Pb2SnS3 in Immm, (010) plane strained biaxially by +1.5% by SG4 → V/N 25.5 Å^3/atom
L12 MnNi3, (001) plane strained biaxially by -1.6% by HSE06 → V/N 11.4 Å^3/atom [measured: unstrained MnNi3 (Pm-3m): volume 11.60 Å³/atom (diffraction)]
Y3PdZn2 in P4/mmm by AM05 → V/N 21.5 Å^3/atom
Mo2Ge3 in I4/mmm by PBEsol → V/N 14.9 Å^3/atom
InGa3Te3Se in P3m1 by rVV10 → V/N 31.5 Å^3/atom
P8SeS3 in Cm by PET-MAD-S 1.6+D3(BJ) (machine-learned potential) → V/N 19.7 Å^3/atom
MgIn2SnN4 in I-42m by r2SCAN → V/N 14.8 Å^3/atom
Li3AuSe2 in R-3c by r2SCAN → V/N 19.6 Å^3/atom
PdPtSe2 in Pmmm by r2SCAN → V/N 21.8 Å^3/atom
Ti4C3 in I4/mmm by PBEsol → V/N 11.2 Å^3/atom
4H-SiC in P63mc, at 10 GPa by PET-OMAD-S (machine-learned potential) → V/N 9.9 Å^3/atom [measured: SiC (27-layer polytype, R3m) at ambient pressure: volume 10.34 Å³/atom (diffraction)]
TiMg in P4/nmm by PBEsol → V/N 19.0 Å^3/atom